{"formula": "ordered Sc0.5Al0.5N", "sg": "P4/mmm", "xc": "DFT-PBE", "C33 [GPa]": 372.7, "C44 [GPa]": 198.9, "ν (Hill average)": 0.188, "vL (polycrystal) [km s⁻¹]": 10.36, "transverse wave speed cT in a polycrystalline solid [km s⁻¹]": 6.420, "Debye temperature from elastic constants [K]": 973.2}
{"formula": "RuCoSnAl", "sg": "P4mm", "case": "+2% equibiaxial strain in (001)", "xc": "DFT-PBEsol", "magnetization M [Bohr magnetons per atom]": 0.09}
{"formula": "CdZnSSe", "sg": "P3m1", "experimental value": "Cd0.5Zn0.5S0.5Se0.5 (wurtzite, P63mc): band gap 2.45 eV (film, 300 K, optical transmission)", "xc": "WC", "calculated min. direct gap [eV]": 0.569}
{"formula": "HgCdSTe", "sg": "R3m", "xc": "MACE-MPA-0 (machine-learned potential)", "remark": "without LO-TO splitting", "highest-frequency Γ mode without LO–TO splitting [cm-1]": 205}